DFT results

In2Ga2N3As (R3m) by LAK (remark: doubtful: it includes the strain energy of another functional's geometry) => formation energy per atom -0.15 eV/atom
tetragonal BaTiO3 (P4mm, #99), under biaxial strain of +3% in the (100) plane by DFT (LDA) => V/N 12.8 Å³/atom; vs experimental value: unstrained BaTiO3 (P4mm): volume 12.81 Å³/atom (298 K, diffraction)